DFT results

As measured, Sc5Si3 (P63/mcm) has a formation enthalpy of -719.1 kJ/mol (solute-solvent drop calorimetry at 1473 K). At the r2SCAN meta-GGA level, Sc5Si3 (space group P63/mcm) (no spin) shows an energy of formation of -0.8 eV/atom.